Computed values

## Zn2AsN3 (space group Cmc21)
MACE-MPA-0 (machine-learned potential) results
bulk modulus: 136 GPa

## Hf4MoWPb2 (space group P4/mmm), +3% biaxial strain in the (100) plane, other dimensions held
r²SCAN results
remark: doubtful
energy relative to the unstrained cell: 29.14 meV/atom

## Mo2Re2S7Te (space group Pm)
LDA results
volume: 17 Å³ per atom

## Pd2Li13 (space group P-1)
PET-OMat-S (machine-learned potential) results
shear modulus (Hill average): 7.28 GPa
Young's modulus (Hill average): 19.37 GPa
Poisson's ratio (Hill average): 0.331
longitudinal speed of sound in a polycrystal: 3.833 km/s
transverse speed of sound in a polycrystal: 1.928 km/s
elastic Debye temperature: 249.7 K

## SrGaTaS5 (space group C2/c)
r²SCAN results
formation energy: -1.3 eV per atom

## Sr2Ta2O7 (space group Cmc21), -1.5% [010] uniaxial strain
SevenNet-l3i5 (machine-learned potential) results
volume: 14 Å³ per atom
measured: unstrained Sr2Ta2O7 (Cmc21): volume 13.84 Å³/atom (diffraction)

## Zn3Hg3S4Te2 (space group P3m1)
PBEsol results
computed band gap: 0.0 eV

## Mg4GeTeSe4 (space group I4/m)
PBEsol results
computed smallest direct gap: 0.900 eV

## Mn2NiMoO6 (space group R3), at 4 gigapascals
PBEsol results
remark: doubtful
density of states within about 0.2 eV of the Fermi level: 0.545 states/eV per atom
spin polarisation near the Fermi level: 36.27 %
largest spin moment on one atom: 3.081 μB

## C10H14O4Pt (space group P-1), at 4 GPa
HISS results
electron effective mass: 2.33 electron masses

## FeZnZr2O6 (space group R3)
HSE06 results
computed band gap: 3.0 eV

## Ta2Si (space group I4/mmm)
r²SCAN results
density of states within about 0.2 eV of the Fermi level: 0.458 states/eV per atom
mean Fermi velocity: 5.630 10⁵ m/s
shear modulus (Hill average): 100.3 GPa
Young's modulus (Hill average): 258.7 GPa
elastic constant C11: 312.2 GPa
elastic constant C12: 153.9 GPa